DFT-LDA run on Al2O3 (alumina) in R-3 finished: calculated maximum bandgap in the neighbourhood of the Fermi energy = 5.893 eV, calculated E_LUMO − E_HOMO = 5.893 eV [measured: Al2O3 (R-3c): band gap = 9.6 eV (XPS valence edge plus core-level electron energy loss onset)]
r2SCAN meta-GGA run on SnGeSiN4 in Imma, Al substituting for Ge, 1 in 4 (remark: doubtful: the moment doesn't fit the electron count, so bands are partly filled on this k-mesh) finished: calculated maximum bandgap in the neighbourhood of the Fermi energy = 2.378 eV, calculated E_LUMO − E_HOMO = 0.000 eV
PBE0@PBE run on vacancy-ordered double perovskite cesium hexachlorostannate, Cs-site Rb (Rb(Cs)), 1/8 substitution finished: calculated maximum bandgap in the neighbourhood of the Fermi energy = 4.716 eV, calculated E_LUMO − E_HOMO = 4.716 eV [measured: undoped Cs2SnCl6 (vacancy-ordered double perovskite, Fm-3m): band gap = 3.9 eV]
PBE0 run on NaCl-type cesium fluoride, neutral missing F atom (V(F)), supercell of 32 atoms finished: calculated maximum bandgap in the neighbourhood of the Fermi energy = 5.922 eV, calculated E_LUMO − E_HOMO = 1.484 eV, net spin magnetisation per cell = 1 μB, highest spin moment of any atom = 0.022 μB [measured: undoped CsF (rocksalt, Fm-3m): band gap = 9.9 eV]
DFT (PBE) run on ordered In0.5Ga0.25Al0.25P in P3m1 finished: calculated maximum bandgap in the neighbourhood of the Fermi energy = 0.663 eV, calculated E_LUMO − E_HOMO = 0.663 eV [measured: In0.5Ga0.25Al0.25P (alloy, F-43m): band gap = 2.25 eV (disordered alloy, at direct-indirect crossover composition)]
DFT-LDA run on Ba2AlTaO6 (barium aluminum tantalate) in Fm-3m, Al-site Hf (Hf(Al)), 1/4 substitution finished: calculated maximum bandgap in the neighbourhood of the Fermi energy = 3.175 eV, calculated E_LUMO − E_HOMO = 0.000 eV
DFT (PBE) run on PtPdSe2S2 in P21/c, neutral Se-on-S antisite (Se(S)), supercell of 24 atoms finished: calculated maximum bandgap in the neighbourhood of the Fermi energy = 0.218 eV, calculated E_LUMO − E_HOMO = 0.218 eV
HSE06 hybrid DFT run on lanthanum iron oxide La3FeO6 in R3, O-site P (P(O)) (next to 1 Fe and 3 La), 1/18 substitution finished: calculated maximum bandgap in the neighbourhood of the Fermi energy = 1.477 eV, calculated E_LUMO − E_HOMO = 1.477 eV, net spin magnetisation per cell = 12 μB, highest spin moment of any atom = 3.916 μB
DFT (PBEsol) run on indium scandium zinc oxide InScZnO4 in R3m finished: calculated maximum bandgap in the neighbourhood of the Fermi energy = 1.801 eV, calculated E_LUMO − E_HOMO = 1.801 eV
HSE06 hybrid DFT run on CsIO3 in R3m finished: calculated maximum bandgap in the neighbourhood of the Fermi energy = 4.293 eV, calculated E_LUMO − E_HOMO = 4.293 eV [measured: band gap = 4.2 eV (powder)]
LAK run on cesium platinum carbide Cs2PtC2 in P-3m1, Pt-site Au (Au(Pt)), 1/6 substitution finished: calculated maximum bandgap in the neighbourhood of the Fermi energy = 1.164 eV, calculated E_LUMO − E_HOMO = 0.000 eV
DFT (PBE) run on cesium lanthanum zinc telluride CsLaZnTe3 in Cmcm, Zn-site Al (Al(Zn)), 16.7% Al substitution finished: calculated maximum bandgap in the neighbourhood of the Fermi energy = 1.497 eV, calculated E_LUMO − E_HOMO = 0.000 eV [measured: undoped CsLaZnTe3 (orthorhombic, Cmcm): band gap = 2.12 eV (approximate)]
mBJ run on Ge2SiN4 in P21/m, Ge-site Bi (Bi(Ge)) (site 2 of 2), 1/8 substitution finished: calculated maximum bandgap in the neighbourhood of the Fermi energy = 1.611 eV, calculated E_LUMO − E_HOMO = 0.000 eV
PBE+D3(BJ) run on chalcopyrite silver indium sulfide finished: calculated maximum bandgap in the neighbourhood of the Fermi energy = 0.600 eV, calculated E_LUMO − E_HOMO = 0.600 eV [measured: band gap = 1.9 eV (chalcopyrite, 298 K, low-temperature form)]
HSEsol run on CaCl2-type germanium dioxide, O-site N (N(O)), 1-in-16 doping, with -1% equibiaxial strain parallel to (100) (remark: doubtful) finished: calculated maximum bandgap in the neighbourhood of the Fermi energy = 2.818 eV [measured: undoped GeO2 (amorphous): optical gap = 5.63 eV]
r2SCAN meta-GGA run on K6Cl5Br in P2/m finished: calculated maximum bandgap in the neighbourhood of the Fermi energy = 5.186 eV, calculated E_LUMO − E_HOMO = 5.186 eV